Computed values

PBEsol+DMFT predicts that Ni6FeGe (P4/mmm) (+0.8% [001] uniaxial strain) has a calculated energy band gap of 0.00 eV.
PBEsol+D3(BJ) gives CdCu2SiTe4 (Ama2) a calculated energy band gap of 0.30 eV.
DFT (r2SCAN) predicts that PbZn6Te7 (R3m) has a calculated energy band gap of 0.70 eV.
HSE06+D3 predicts that ScGa2B3N6 (P-62m) (in the unit cell of Ga2AlB3N6) has a calculated energy band gap of 2.01 eV.
PBE0 gives W2ZnY2Pb2O12 (R-3) (+0.5% (0001) biaxial strain) a calculated energy band gap of 4.49 eV.
HSE06+D3(BJ) gives GaIn2Te2S (P4mm) (4 GPa) a calculated energy band gap of 0.00 eV.
DFT (r2SCAN) predicts that ScLaO3 (R-3c) has a calculated energy band gap of 4.63 eV. In experiments on ScLaO3 (Pnma), the band gap is 6.0 eV (onset of optical conductivity).
hybrid DFT (HSE06) predicts that HgIn2Te2 (P21/m) has a calculated energy band gap of 0.00 eV.
PBEsol+D3(BJ) predicts that Bi2O2Se (I4/mmm) (-0.75% [100] uniaxial strain) has a calculated energy band gap of 0.37 eV.
M05-2X predicts that SrSi4O9 (P-6c2) has a calculated energy band gap of 9.33 eV.
hybrid DFT (HSE06) gives BeMnSe2 (P-4m2) (uud state) a calculated energy band gap of 2.50 eV.
GW (G0W0@HSE06) gives SbGa3Se6 (P21/m) a calculated energy band gap of 1.73 eV.
hybrid DFT (HSE06) predicts that MnCd3S3Se (Amm2) (+1% (001) biaxial strain) has a calculated energy band gap of 1.88 eV.
r2SCAN+rVV10 gives ZrSn2S4Te2 (P-3m1) (ε = -2.25% along [11-20], all other strain components zero) a calculated energy band gap of 0.00 eV.
hybrid DFT (HSE06) predicts that Zn2STe (I-42d) has a calculated energy band gap of 2.42 eV. Measurements on ZnS0.5Te0.5 (alloy) find a band gap of 2.36 eV.
LC-ωPBE gives Hg2CdMgSe4 (P-1) (+2.4% (010) biaxial strain) a calculated energy band gap of 6.65 eV.